Experiment gives undoped LiTaO3 (R3c) an optical gap of 4.64 eV (single crystal, optical absorption). We ran DFT (PBEsol) on O-site N (N_O) in LiNbO3-type LiTaO₃ (dopant: N, 4.17%) and found that its calculated largest spacing between adjacent energy levels near the Fermi level is 2.221 eV and its calculated ε(lowest unoccupied) − ε(highest occupied) is 0.344 eV.
In experiments on undoped WO3 (P21/c), the band gap is 2.76 eV. When a neutral native W interstitial (Wᵢ) in WO₃ [P4/mmm] ((001)-oriented, in-plane biaxial strain of -1%, supercell size 32 atoms) is calculated with r2SCAN meta-GGA (remark: doubtful: the moment doesn't fit the electron count, so bands are partly filled on this k-mesh), the calculated largest spacing between adjacent energy levels near the Fermi level is 1.159 eV and the calculated ε(lowest unoccupied) − ε(highest occupied) is 0.000 eV.
Experiment gives W0.5Mo0.5Se2 (monolayer, P63/mmc) an optical gap of 1.63 eV (monolayer, 12 K, photoluminescence). We ran GFN1-xTB (tight binding) on a neutral Mo antisite on the W site (Mo_W) in ordered W₀.₅Mo₀.₅Se₂ [P6̄m2] ((0001)-oriented, in-plane biaxial strain of +0.75%, supercell size 24 atoms) and found that its calculated largest spacing between adjacent energy levels near the Fermi level is 1.136 eV and its calculated ε(lowest unoccupied) − ε(highest occupied) is 1.136 eV.
Experiment gives B (phase not stated) a band gap of 1.55 eV (298 K). When α-B is calculated with MS2, the calculated largest spacing between adjacent energy levels near the Fermi level is 1.813 eV and the calculated ε(lowest unoccupied) − ε(highest occupied) is 1.813 eV.
When Zn-site Fe (Fe_Zn) (site 3 of 5) in MgZn₅O₆ [Cm] (dopant: Fe, 10%) is calculated with PBE0, the calculated largest spacing between adjacent energy levels near the Fermi level is 1.555 eV, the calculated ε(lowest unoccupied) − ε(highest occupied) is 1.222 eV, the net magnetic moment of the simulation cell (spin only) is 4 μ_B and the maximum atom-resolved spin moment is 3.281 μ_B.
Experiment gives Al0.25Ga0.75N (alloy) an optical gap of 4.2 eV (film, nanostructure, 10 K, approximate absorption edge, waveguide layer in GaN quantum dot heterostructure, photoluminescence excitation). We ran DFT (PBEsol) on a neutral N vacancy (site 1 of 4) in Ga3AlN4 [Pm] (32-atom cell) (remark: doubtful: the moment doesn't fit the electron count, so bands are partly filled on this k-mesh) and found that its calculated largest spacing between adjacent energy levels near the Fermi level is 2.225 eV and its calculated ε(lowest unoccupied) − ε(highest occupied) is 0.000 eV.
We ran DFT-LDA on Cd-site Hg (Hg_Cd) in cubic perovskite CsCdF₃ (1 in every 8 substituted) and found that its calculated largest spacing between adjacent energy levels near the Fermi level is 2.617 eV and its calculated ε(lowest unoccupied) − ε(highest occupied) is 2.617 eV.
We ran r2SCAN meta-GGA on a neutral Zn vacancy (site 2 of 2) in MnZnO2 [P1] (32-atom cell) (remark: doubtful: the moment doesn't fit the electron count, so bands are partly filled on this k-mesh) and found that its calculated largest spacing between adjacent energy levels near the Fermi level is 0.418 eV and its calculated ε(lowest unoccupied) − ε(highest occupied) is 0.000 eV.
When ordered W₀.₅Mo₀.₅Te₂ [P6̄m2] is calculated with DFT (PBE), the calculated largest spacing between adjacent energy levels near the Fermi level is 0.738 eV and the calculated ε(lowest unoccupied) − ε(highest occupied) is 0.738 eV.
We ran DFT (PBEsol) on Sn-site Hf (Hf_Sn) in Ba₂SnTiO₆ [Fm3̄m] (1 in every 4 substituted) and found that its calculated largest spacing between adjacent energy levels near the Fermi level is 2.781 eV and its calculated ε(lowest unoccupied) − ε(highest occupied) is 2.781 eV.
We ran MS2 on Mg substituting for Al (next to 3 As and 1 P) in Al2PAs [R3m] (under +0.5% of biaxial strain in the (0001) plane ({111} on the underlying cubic axes), 1 in 14) and found that its calculated largest spacing between adjacent energy levels near the Fermi level is 1.683 eV and its calculated ε(lowest unoccupied) − ε(highest occupied) is 0.000 eV.
We ran PBE0@PBE on CaH₁₂O₆I₂ [P321] and found that its calculated largest spacing between adjacent energy levels near the Fermi level is 5.194 eV and its calculated ε(lowest unoccupied) − ε(highest occupied) is 5.194 eV.
In experiments on GaN (P63mc), the band gap is 3.34 eV. We ran DFT (PBE) on wurtzite GaN [P6₃mc] and found that its calculated largest spacing between adjacent energy levels near the Fermi level is 1.713 eV and its calculated ε(lowest unoccupied) − ε(highest occupied) is 1.713 eV.
When a neutral Ba-site vacancy (V_Ba) (site 2 of 2) in 4H-BaMnO₃ (40-atom supercell) is calculated with BLYP (remark: not the ground state), the calculated largest spacing between adjacent energy levels near the Fermi level is 0.272 eV and the calculated ε(lowest unoccupied) − ε(highest occupied) is 0.000 eV.
In the lab, SrHfO3 (Pnma) shows a band gap of 6.1 eV (film, spectroscopic ellipsometry). When orthorhombic perovskite SrHfO₃ [Pnma] is calculated with r2SCAN meta-GGA, the calculated largest spacing between adjacent energy levels near the Fermi level is 4.784 eV and the calculated ε(lowest unoccupied) − ε(highest occupied) is 4.784 eV.
When ordered MoS₀.₅Se₁.₅ [P3m1] is calculated with PBE0, the calculated largest spacing between adjacent energy levels near the Fermi level is 1.899 eV and the calculated ε(lowest unoccupied) − ε(highest occupied) is 1.899 eV.
When Se-site Sb (Sb_Se) in a sheet of ordered InSe₀.₅S₀.₅ (dopant: Sb, 11.1%) is calculated with HSE06 hybrid DFT (remark: doubtful: the k-mesh, or the interpolation on it, may be too coarse), the calculated largest spacing between adjacent energy levels near the Fermi level is 1.460 eV.
In experiments on undoped HfSiO4 (amorphous), the band gap is 6.0 eV. When O-site P (P_O) (next to 1 Si) in HfSiO₄ [Cmmm] (dopant: P, 25%) is calculated with HSE06+D3(BJ)-ATM (remark: doubtful), the calculated largest spacing between adjacent energy levels near the Fermi level is 0.705 eV.
We ran rVV10 on Tl₆SeI₅ [Imm2] (distant pair) and found that its calculated largest spacing between adjacent energy levels near the Fermi level is 1.409 eV and its calculated ε(lowest unoccupied) − ε(highest occupied) is 0.000 eV.
We ran optB88-vdW on SnGeSb₄Te₈ [R3̄m] and found that its calculated largest spacing between adjacent energy levels near the Fermi level is 0.307 eV and its calculated ε(lowest unoccupied) − ε(highest occupied) is 0.307 eV.
When GeSi3 [R3m] (under +1% of biaxial strain in the (0001) plane ({111} on the underlying cubic axes)) is calculated with HSE03 (remark: doubtful: the step to a band edge, which was taken from another method's bands, may not hold here), the calculated largest spacing between adjacent energy levels near the Fermi level is 1.053 eV and the calculated ε(lowest unoccupied) − ε(highest occupied) is 1.053 eV.
When In-site Sn (Sn_In) in ordered In₀.₂₅Al₀.₇₅N [Pm] (1 in every 4 substituted) is calculated with DFT (PBE), the calculated largest spacing between adjacent energy levels near the Fermi level is 1.886 eV and the calculated ε(lowest unoccupied) − ε(highest occupied) is 0.000 eV.
When a neutral Te-site vacancy (V_Te) (site 1 of 2) in Zn₄SSeTe₂ [P3m1] (32-atom supercell) is calculated with LAK, the calculated largest spacing between adjacent energy levels near the Fermi level is 1.295 eV and the calculated ε(lowest unoccupied) − ε(highest occupied) is 1.295 eV.
We ran HSE06@PBE on ZrSn₃O₈ [Immm] and found that its calculated largest spacing between adjacent energy levels near the Fermi level is 3.517 eV and its calculated ε(lowest unoccupied) − ε(highest occupied) is 3.517 eV.
We ran DFT (PBEsol) on a neutral O-site vacancy (V_O) (next to 4 Ga) in ScInGa₂O₆ [P3m1] (30-atom supercell) and found that its calculated largest spacing between adjacent energy levels near the Fermi level is 1.014 eV and its calculated ε(lowest unoccupied) − ε(highest occupied) is 0.424 eV.
We ran GFN1-xTB (tight binding) on a two-dimensional crystal of MoSSe and found that its calculated largest spacing between adjacent energy levels near the Fermi level is 1.269 eV and its calculated ε(lowest unoccupied) − ε(highest occupied) is 1.269 eV.
As measured, NbOI2 (C2) has an optical gap of 1.74 eV (nanostructure, 100 nm, optical absorption). When a neutral O vacancy in NbOI2 [P1] (32-atom cell) is calculated with r2SCAN0 (remark: doubtful), the calculated largest spacing between adjacent energy levels near the Fermi level is 1.517 eV and the net magnetic moment of the simulation cell (spin only) is 0.000 μ_B.
When Al-site Si (Si_Al) (site 1 of 2) in InGaAlP₃ [P3m1] (1 in every 6 substituted) is calculated with DFT (PBE), the calculated largest spacing between adjacent energy levels near the Fermi level is 1.042 eV and the calculated ε(lowest unoccupied) − ε(highest occupied) is 0.000 eV.
We ran DFT-LDA on a neutral Se-site vacancy (V_Se) (site 1 of 2) in ordered PbSe₀.₈Te₀.₂ [C2/m] (30-atom supercell) (remark: doubtful: the k-points may have missed a band edge, or a crossing of bands) and found that its calculated largest spacing between adjacent energy levels near the Fermi level is 0.552 eV.
We ran HSE06@PBE on a neutral native Be interstitial (Beᵢ) in CdBe₃S₃Se [P3m1] (32-atom supercell) and found that its calculated largest spacing between adjacent energy levels near the Fermi level is 1.526 eV and its calculated ε(lowest unoccupied) − ε(highest occupied) is 1.029 eV.
When Ga₂Al₃As₃Sb₂ [P1] is calculated with PBE+D3, the calculated largest spacing between adjacent energy levels near the Fermi level is 0.394 eV and the calculated ε(lowest unoccupied) − ε(highest occupied) is 0.394 eV.
When diamond-cubic Ge is calculated with PBE0, the calculated largest spacing between adjacent energy levels near the Fermi level is 0.918 eV and the calculated ε(lowest unoccupied) − ε(highest occupied) is 0.918 eV.